Computed values

formula	symmetry	case	functional	remark	result	measured
C₃Hf₃N₈	Imm2, #44	-	r2SCAN meta-GGA	-	electronic density of states near the Fermi level (within about 0.4 eV) 0.096 states/eV per atom	-
GeSc₂S₄	I-4m2, #119	-	GGA-PBE	-	V/N 21 Å³/atom	-
HfZrSn₄S₁₂	-	sheet, uniaxial strain of +1% parallel to the shortest primitive vector	PBE0@PBE	-	VBM depth below vacuum 7.7 eV	-
Zn5S3Se2	R3m	-	GGA-PBEsol	-	V/N 20 Å³/atom	-
PdZnAl₆	Pmmm, #47	-	GGA-PBEsol	-	cell parameter a 2.860 Å; lattice parameter b 5.595 Å; unit-cell edge length c 7.704 Å; crystal density 4.494 g/cm^3; mean distance to the closest neighbouring atom 2.713 Å; minimum distance from Pd to its nearest neighbors 2.682 Å	-
NbWS₂Te₂	-	sheet, -0.5% in-plane biaxial strain	PET-MAD-S 1.6 (machine-learned potential)	-	total energy per atom referenced to zero strain 0.615 meV/atom; average in-plane stress σ_2D (+ tensile, − compressive) -0.588 N/m	-
cubic perovskite SrRuO₃	-	-	GGA-PBE	-	electronic density of states near the Fermi level (within about 0.2 eV) 0.503 states/eV per atom; spin polarisation in the vicinity of the Fermi level 1.36 %; highest spin magnetic moment among all atomic sites 1.174 Bohr magnetons; E − E(I4/mcm) 27.06 meV/atom	SrRuO3 (Pnma): ordered moment = 1.4 μB (for Ru, at a low temperature, by neutron diffraction, on a powder)
C15 CsBi₂	-	lattice parameters set to RbBi₂ values	PET-OMat-S (machine-learned potential)	-	isotropic shear modulus μ (Hill approximation) 16.40 GPa; Hill Young's modulus E_H 42.44 GPa; stiffness matrix element C11 57.68 GPa; stiffness matrix element C12 22.68 GPa; stiffness matrix element C44 15.70 GPa; Poisson's ratio from the Hill-averaged bulk and shear moduli 0.294	-
Na₂YS₂F	Cmmm, #65	lattice parameters set to Na₂YSe₂F values	GGA-PBEsol	-	calculated energy gap 1.6 eV	-
Cd2STe	R3m	-	GGA-PBEsol	-	cell parameter a 4.351 Å; unit-cell edge length c 21.43 Å; crystal density 5.450 g/cm^3; mean distance to the closest neighbouring atom 2.598 Å	-
Sn₂ScTaO₆	Fm-3m, #225	-	PET-MAD-S 1.6 (machine-learned potential)	-	V/N 13 Å³/atom	-
GeSiN2O	Cm	-	PBE+D3	-	electron band mass 0.46 mₑ	-
Fe₂RhNi	P4/mmm, #123	uniaxially strained by +0.75% along [001]	GGA-PBE	-	V/N 13 Å³/atom	-
YInSc₄Al₂N₈	Cm, #8	-	RPBE	-	directionally averaged hole effective mass (harmonic mean) 2.461 mₑ	-
Ni	I4/mmm, #139	-	r2SCAN meta-GGA	-	net spin moment 0.6 μ_B/atom	Ni (Fm-3m): saturation moment per atom = 0.6 μB (bulk value)
CaMg₂Bi₂	P-3m1, #164	uniaxially strained by +1.5% along [0001]	GGA-PBEsol	-	V/N 30 Å³/atom	unstrained CaMg2Bi2 (P-3m1): volume = 29.57 Å³/atom (173 K, diffraction)
WRhCd₂	Fm-3m, #225	lattice parameters set to MnRhCd₂ values	GGA-PBEsol	-	calculated energy gap 0.0 eV	-
argutite (GeO₂)	-	biaxially strained by -3% in the (001) plane	r2SCAN meta-GGA	-	V/N 9 Å³/atom	unstrained GeO2 (P42/mnm): volume = 9.26 Å³/atom (diffraction)
Ca₂TiSnO₆	P4/mmm, #123	-	GGA-PBE	doubtful	electron band mass 0.67 mₑ	-
Pb3ZnS2Te2	P4/mmm	-	GGA-PBE	-	calculated energy gap 0.0 eV	-
SrZn₂Sb₂	P-3m1, #164	-	PBE+rVV10L	-	electronic density of states near the Fermi level (within about 0.2 eV) 0.043 states/eV per atom	-
Sr₃CrFeO₆	R-3c, #167	-	r2SCAN meta-GGA	-	highest spin magnetic moment among all atomic sites 4.050 Bohr magnetons	-
wurtzite SiGe	-	-	r2SCAN meta-GGA	-	V/N 21 Å³/atom	-
hexagonal GaP	-	-	WC	-	electron band mass 0.17 mₑ	GaP (zincblende, F-43m): electron mass = 0.35 m_e (X minimum)
ZrGeTe	P4/nmm, #129	-	HSEsol	-	calculated energy gap 0.0 eV	band gap = 0 eV (tetragonal ZrSiS-type (PbFCl-type), metallic, no gap)
InWO₃	Pm-3m, #221	initial structure: R-3c	LDA (VWN)	doubtful	electronic density of states near the Fermi level (within about 0.4 eV) 0.240 states/eV per atom	-
cubic HfO2	Fm-3m	-	r2SCAN meta-GGA	-	stiffness matrix element C44 76.27 GPa; Poisson's ratio from the Hill-averaged bulk and shear moduli 0.304; longitudinal wave velocity of the polycrystalline aggregate 6.374 km/s; transverse elastic wave velocity in the polycrystal 3.381 km/s; θ_D from the mean sound velocity 511.9 K	HfO2 (P21/c): Debye temperature = 484 K (polycrystal, from elastic constants, from sonic-resonance elastic moduli); HfO2 (phase not stated): Poisson's ratio = 0.25 (bulk value)
InGaAl2Sb4	Pmm2	at 3 GPa	PET-OMAD-S (machine-learned potential)	-	V/N 29 Å³/atom	-
CrTiHfN₃	P3m1, #156	-	MACE-MPA-0 (machine-learned potential)	-	bulk modulus 245 GPa	-
Mn₂HfTiO₆	R3, #146	-	GGA-PBE	-	calculated minimum direct energy gap 1.497 eV	-
antiferrodistortive SrTiO₃	-	-	GGA-PBEsol	doubtful	lowest ω_opt(Γ) (< 0 if imaginary) -48.10 cm^-1	-
MnCo₂Pd	P4mm, #99	uniaxially strained by +3% along [110]	optB86b-vdW	-	net spin moment 1.8 μ_B/atom	-